Calculated properties

At the HSE06@PBE level, trigonal As1 Ca1 Mg2 Sb1 in P3m1 (superlattice period 1 + 1) shows a calculated energy gap of 1.65 eV. According to hybrid DFT (HSE06), cubic ordered Hf0.75Zr0.25N in Pm-3m (using the Hf3TiN4 cell parameters) has a calculated energy gap of 0.00 eV. According to DFT (LDA), cubic Nb2 Ta1 W1 in Fm-3m has a calculated energy gap of 0.00 eV. At the WC level, CaAuSb in F-43m shows a calculated energy gap of 0.00 eV. According to PBE0, hexagonal ordered Si0.5Ge0.5 in P-6m2 (biaxially strained by +2.4% in the (0001) plane) has a calculated energy gap of 1.38 eV. Experiment gives Si0.5Ge0.5 (alloy, amorphous) an optical gap of 1.43 eV (film, hydrogenated a-Si,Ge:H, about 50 at.% Ge, magnetron sputtered, Tauc plot). At the DFT (LDA) level, β-NaN3 shows a calculated energy gap of 3.81 eV. At the HSE06@PBE level, trigonal Mg2 Sb2 Sr1 in P-3m1 shows a calculated energy gap of 1.47 eV. According to HSE06@PBE, tetragonal ordered Ga0.25Al0.75N in I-42m has a calculated energy gap of 4.66 eV. When Ga0.25Al0.75N (alloy, P63mc) is measured, the band gap is 5.2 eV (film, doped, 295 K, photoluminescence). At the hybrid DFT (HSE06) level, cubic As1 Li1 Mg1 in F-43m shows a calculated energy gap of 1.96 eV. At the DFT (LDA) level, trigonal Cd1 H2 O2 in P-3m1 (biaxially strained by -0.8% in the (0001) plane) shows a calculated energy gap of 1.60 eV. Measurements on Cd1 H2 O2 (P-3m1) find a band gap of 4.45 eV (nanostructure, 40 nm, optical absorption). According to PBEsol+D3(BJ), trigonal Al1 Ga2 N3 in P3m1 (biaxially strained by +2% in the (0001) plane) has a calculated energy gap of 2.14 eV. In the lab, Al1 Ga2 N3 (alloy, P63mc) shows a band gap of 4.09 eV (film, photoluminescence peak). According to PBE+SOC, body-centered cubic Rb (biaxially strained by +0.8% in the (001) plane) has a calculated energy gap of 0.00 eV. Measurements on unstrained Rb (Im-3m) find a band gap of 0 eV (a metal, no gap).